Computed values

## rhombohedral Li$_2$BeF$_4$ (R$\bar{3}$)
RPBE results
average volume per atom: 11.9 Å3/atom
measured: volume 10.82 Å³/atom (diffraction)

## hexagonal TbInO$_3$ (P6$_3$cm), single point on the r2SCAN geometry
LC-ωPBE results
remark: 4f levels left out
theoretical direct band gap: 9.12 eV

## hexagonal LuMnO$_3$ (P6$_3$cm)
r2SCAN results
average volume per atom: 11.9 Å3/atom
measured: volume 11.98 Å³/atom (diffraction)

## B2 NiAl (Pm-3m)
r2SCANh results
elastic modulus C$_{33}$: 248 GPa
elastic modulus C$_{44}$: 132 GPa
elastic modulus C$_{66}$: 132 GPa
measured: C44 112.1 GPa (B2)

## monoclinic Cs$_3$Nb$_2$AsSe$_{11}$ (Cc)
PBE+D3 results
unit-cell parameter a: 15.147 Å
b-axis length: 13.791 Å
cell parameter along the c axis: 10.121 Å
angle between the a and c axes: 97.73 deg

## Ru2VGe (Fm-3m)
HSE06 results
remark: in its own antiferromagnetic order
net magnetization: 0.00 Bohr magnetons per atom

## pyrophanite (MnTiO3) (R-3)
revPBE results
remark: in its own antiferromagnetic order
net magnetization: 0.00 Bohr magnetons per atom

## cubic BaZrO3 (Pm-3m)
B3LYP results
highest Γ phonon frequency (with NAC): 676 cm-1